Calculated properties

When Mg6LaHf (space group P4/mmm) is calculated with PET-OMat-S (machine-learned potential), the cell volume per atom is 24.1 Å^3/atom. When cubic silicon hexaboride is calculated with DFT-PBEsol, the cell volume per atom is 9.9 Å^3/atom. In the lab, it shows a volume of 10.06 Å³/atom (diffraction). We ran DFT-PBEsol on Cd4SSe2Te (space group R3m) (-2% biaxial strain in the (10-10) plane) and found that its cell volume per atom is 28.1 Å^3/atom. When TiNbC2 (space group P-6m2) is calculated with DFT-PBEsol, the cell volume per atom is 12.4 Å^3/atom. We ran DFT-r2SCAN on Cd3ZnSe4 (space group P-43m) (at 10 GPa) and found that its cell volume per atom is 23.8 Å^3/atom. When Co4SnSi7 (space group P-43m) is calculated with GFN1-xTB (tight binding), the cell volume per atom is 13.9 Å^3/atom. We ran CHGNet 0.3.0 (machine-learned potential) on Cs3WO3F3 (space group R3) and found that its cell volume per atom is 22.8 Å^3/atom. When Ga5Al3TeSe7 (space group P3m1) (-2.25% biaxial strain in the (0001) plane) is calculated with r2SCAN+D3(BJ), the cell volume per atom is 24.6 Å^3/atom. We ran DFT-HSE06 on NbMoGe4 (space group C2/m) and found that its cell volume per atom is 15.4 Å^3/atom. When YScAl2N4 (space group P2/m) (+2.4% biaxial strain in the (001) plane) is calculated with PET-MAD-S 1.6 (machine-learned potential), the cell volume per atom is 11.0 Å^3/atom. When K3VO8 (space group I-42m) is calculated with LDA+U, the cell volume per atom is 12.9 Å^3/atom. We ran SCAN+rVV10 on IrAg2Cu3 (space group P2/m) and found that its cell volume per atom is 13.4 Å^3/atom. When MgSnF6 (space group Fm-3m) is calculated with DFT (LDA), the cell volume per atom is 14.8 Å^3/atom. When gold diantimonide (space group Pnnm) is calculated with AM05, the cell volume per atom is 25.9 Å^3/atom. As measured, AuSb2 (Fm-3m) has a volume of 24.57 Å³/atom (diffraction). When Al7As4Sb3 (space group R3m) is calculated with DFT-r2SCAN, the cell volume per atom is 25.6 Å^3/atom. When TaMoAsP (space group Imm2) is calculated with r2SCAN-L, the cell volume per atom is 16.1 Å^3/atom.